{"compound": "Ta₂Ni₃", "space_group": "P4/nmm, tetragonal", "system": "-1% biaxial strain in the (001) plane", "method": "EAM (force field)", "remark": "doubtful: it relaxed to a cell whose proportions differ from the given one's by over 8%", "ΔE vs. the undeformed cell [meV per atom]": 0.864, "average in-plane stress (σ_xx + σ_yy)/2 (tensile > 0) [GPa]": -1.013}
{"compound": "AsTe", "space_group": "Fm-3m, cubic", "system": "+2.4% shear strain between [001] and [110]", "method": "r2SCAN", "electronic density of states near the Fermi level (within about 0.2 eV) [states/eV per atom]": 0.480, "mean Fermi speed [10⁵ m/s]": 15.90}
{"compound": "CaZrO₃ (calcium zirconium trioxide)", "space_group": "I4/mcm, tetragonal", "method": "HSE06+BSE", "refractive index at 589 nm including excitonic effects": 2.175, "measured": "CaZrO3 (orthorhombic perovskite, Pnma): refractive index = 2.06 (at 589 nm, greatest principal value)"}
{"compound": "α-tin(II) selenide", "space_group": "Pnma, orthorhombic", "method": "SG4", "calculated E_g^dir [eV]": 0.760, "measured": "smallest direct gap = 1.3 eV"}
{"compound": "W₅Mo₄", "space_group": "I4/mmm, tetragonal", "system": "+4.5% uniaxial strain along [110]", "method": "PET-OMAD-S (machine-learned potential)", "atomic volume [Å³ per atom]": 15.8}
{"compound": "Co₂AlSi₂", "space_group": "P-3m1, trigonal", "method": "AM05", "calculated bandgap energy [eV]": 0.00}
{"compound": "Y₃PdNiCuSi₃", "space_group": "P-6, hexagonal", "system": "-1.2% biaxial strain in the (0001) plane", "method": "r2SCAN", "lattice parameter a [Å]": 6.854, "lattice parameter c [Å]": 3.858, "theoretical density [g/cm³]": 6.134, "average nearest-neighbour interatomic distance [Å]": 2.639, "minimum distance from Pd to its nearest neighbors [Å]": 2.714, "longest Pd bond length in the first coordination shell [Å]": 2.846}
{"compound": "MgSnZn4O6", "space_group": "P3", "method": "SevenNet-l3i5 (machine-learned potential)", "lowest optical phonon frequency at Γ (imaginary shown as negative) [cm-1]": 83.41}
{"compound": "C3H5N9", "space_group": "P-1", "system": "-3% biaxial strain in the (001) plane", "method": "G0W0+BSE", "binding energy E_b of the lowest-energy direct exciton [eV]": 1.459, "energy of the lowest optically active exciton [eV]": 5.766, "refractive index at 589 nm including excitonic effects": 1.666}
{"compound": "ZrNb₃Ru", "space_group": "R3m, rhombohedral", "method": "PBEsol", "electronic density of states near the Fermi level (within about 0.2 eV) [states/eV per atom]": 0.871}
{"compound": "Na₂PdNiH₆", "space_group": "P-3m1, trigonal", "method": "TPSS", "remark": "doubtful: it includes the strain energy of another functional's geometry", "formation energy [eV atom⁻¹]": -0.11}
{"compound": "CoPt₃", "space_group": "Pm-3m, cubic", "system": "spins tetrahedral", "method": "LDA", "electronic density of states near the Fermi level (within about 0.4 eV) [states/eV per atom]": 1.557, "maximum local spin moment [Bohr magnetons]": 1.737, "ΔE with respect to the parallel-spin start [meV per Co atom]": 66.52, "measured": "CoPt3 (Pm-3m): ordered moment = 1.64 μB (for Co, polarized neutron diffraction)"}
{"compound": "ZrNi₂Cu", "space_group": "I4/mmm, tetragonal", "system": "on the lattice of ZrPd2Cu", "method": "MS2", "electronic density of states near the Fermi level (within about 0.2 eV) [states/eV per atom]": 0.474, "mean Fermi speed [10⁵ m/s]": 4.091, "maximum local spin moment [Bohr magnetons]": 0.000}
{"compound": "Zr4NiPt3Ge4", "space_group": "Pm", "method": "PET-OMat-S (machine-learned potential)", "atomic volume [Å³ per atom]": 17.0}
{"compound": "TiIrCuAl₅", "space_group": "P3m1, trigonal", "method": "rev-vdW-DF2", "remark": "doubtful: it includes the strain energy of another functional's geometry", "formation energy [eV atom⁻¹]": -0.44}
{"compound": "Ru₂HfGe₂", "space_group": "I4/mmm, tetragonal", "method": "SevenNet-l3i5 (machine-learned potential)", "lowest optical phonon frequency at Γ (imaginary shown as negative) [cm-1]": 23.84}
{"compound": "Zr₃Pd₄In₂", "space_group": "P-3m1, trigonal", "method": "PBEsol", "electronic density of states near the Fermi level (within about 0.2 eV) [states/eV per atom]": 0.543}
{"compound": "Ga2B2P3Sb", "space_group": "R3m", "system": "+4.5% biaxial strain in the (0001) plane, other dimensions held", "method": "MACE-MPA-0 (machine-learned potential)", "ΔE vs. the undeformed cell [meV per atom]": 48.39, "average in-plane stress (σ_xx + σ_yy)/2 (tensile > 0) [GPa]": 8.553}
{"compound": "AgP₂VS₆", "space_group": "P2/c, monoclinic", "method": "BEEF-vdW", "remark": "doubtful: it includes the strain energy of another functional's geometry", "formation energy [eV atom⁻¹]": -0.44}
{"compound": "C₁₁H₁₂FIN₄O₃", "space_group": "P1, triclinic", "method": "HSE06+D3(BJ)", "calculated bandgap energy [eV]": 3.90}
{"compound": "ScInAl2N4", "space_group": "P4/mmm", "method": "PET-MAD-S 1.6 (machine-learned potential)", "bulk elastic modulus [GPa]": 219}
{"compound": "Li₂Ti₃VO₈", "space_group": "P4₃32, cubic", "method": "PET-OMat-S (machine-learned potential)", "remark": "not the ground state", "bulk elastic modulus [GPa]": 118}
{"compound": "Sr₃Cd₂SnGe", "space_group": "Imm2, orthorhombic", "method": "PBEsol", "atomic volume [Å³ per atom]": 30.7}
{"compound": "Al₂Te₂ClBr", "space_group": "Cm, monoclinic", "method": "r2SCAN+D3(BJ)", "calculated E_g^dir [eV]": 2.771}